{"formula": "Sr2ZrSnO6", "sg": "C2/m", "case": "+1.5% biaxial strain in the (001) plane", "xc": "HSE06@PBE", "theoretical smallest valence-to-conduction band gap at the same k-point [eV]": 5.378}
{"formula": "W2ZnCaO8", "sg": "P2", "xc": "PBE", "theoretical smallest valence-to-conduction band gap at the same k-point [eV]": 3.199}
{"formula": "Si9C", "sg": "Imm2", "case": "+6.75% shear strain between [001] and [010]", "xc": "GFN1-xTB (tight binding)", "remark": "doubtful: the gap is so narrow that the bands may be crossed or inverted", "theoretical smallest valence-to-conduction band gap at the same k-point [eV]": 0.145}
{"formula": "alpha-gallium(III) oxide", "case": "at 1.5 GPa", "experiment": "Ga2O3 (corundum, R-3c) at ambient pressure: smallest direct gap = 5.32 eV", "xc": "HSE06@PBE", "theoretical smallest valence-to-conduction band gap at the same k-point [eV]": 4.314}
{"formula": "PtZrS2Se2", "sg": "Pm", "xc": "r2SCAN+rVV10", "theoretical smallest valence-to-conduction band gap at the same k-point [eV]": 0.819}
{"formula": "TaSbO5", "sg": "Pm", "case": "ε_biax = -3% in the (001) plane", "xc": "r2SCAN", "theoretical smallest valence-to-conduction band gap at the same k-point [eV]": 3.344}
{"formula": "CdSnO3", "sg": "C2/m", "case": "+2.4% biaxial strain in the (100) plane", "experiment": "unstrained CdSnO3 (Pnma): band gap = 3.0 eV (powder)", "xc": "mBJ", "theoretical smallest valence-to-conduction band gap at the same k-point [eV]": 2.689}
{"formula": "AlP", "sg": "F-43m", "case": "on the lattice of AlAs", "experiment": "unstrained AlP (zincblende, F-43m): smallest direct gap = 3.62 eV (300 K, excitonic gap, photoluminescence)", "xc": "GW (G₀W₀@PBE)", "theoretical smallest valence-to-conduction band gap at the same k-point [eV]": 3.130}
{"formula": "rock-salt SrS", "sg": "Fm-3m", "experiment": "smallest direct gap = 4.83 eV (NaCl type, single crystal, 2 K, direct gap at X point)", "xc": "HSE06@PBE", "theoretical smallest valence-to-conduction band gap at the same k-point [eV]": 4.076}
{"formula": "ZrS2", "case": "sheet, on the lattice of TiS2", "xc": "HSE06", "theoretical smallest valence-to-conduction band gap at the same k-point [eV]": 1.914}
{"formula": "ordered Ga0.75Al0.25P0.75As0.25", "sg": "Cm", "case": "under biaxial strain of +2.4% in the (001) plane, other dimensions fixed", "xc": "PBE+D4", "theoretical smallest valence-to-conduction band gap at the same k-point [eV]": 1.079}
{"formula": "ordered Sn0.5Ge0.5Se0.5Te0.5", "sg": "Pmn21", "case": "-0.75% [100] uniaxial strain", "xc": "HSE06@PBE", "theoretical smallest valence-to-conduction band gap at the same k-point [eV]": 0.904}
{"formula": "zinc-blende GaAs", "sg": "F-43m", "experiment": "band gap = 1.43 eV (bulk)", "xc": "GW (G₀W₀@PBE)", "theoretical smallest valence-to-conduction band gap at the same k-point [eV]": 0.574}
{"formula": "ZnTe", "sg": "P3m1", "experiment": "ZnTe (F-43m): band gap = 2.26 eV (bulk)", "xc": "r2SCAN", "theoretical smallest valence-to-conduction band gap at the same k-point [eV]": 1.800}
{"formula": "ordered GeS0.25Se0.75", "sg": "Pm", "case": "+2% [100] uniaxial strain", "xc": "GW (G₀W₀@PBE)", "theoretical smallest valence-to-conduction band gap at the same k-point [eV]": 1.345}
{"formula": "ScCsF4", "sg": "I-4m2", "case": "at the lattice parameters of CsGaF4", "xc": "LDA", "theoretical smallest valence-to-conduction band gap at the same k-point [eV]": 6.705}